First-principles data

formula & space group & method & result & experiment \\
\hline
PtPdTe2Se2 & Pm & LDA & density of states N(E) averaged over approximately E$_F$ ± 0.2 eV 0.420 states/eV per atom & - \\
hexagonal ordered MnP$_{0.5}$As$_{0.5}$ & #187 & LDA & magnetic moment per atom 1.12 μB per atom & - \\
MnP-type CrP & #62 & PET-OMat-S (machine-learned potential) & cell volume per atom 12.2 Å3/atom & volume = 12.47 Å³/atom (diffraction) \\
rhombohedral ZnHfO$_3$ & #161 & GGA-PBE & cell volume per atom 11.7 Å3/atom & - \\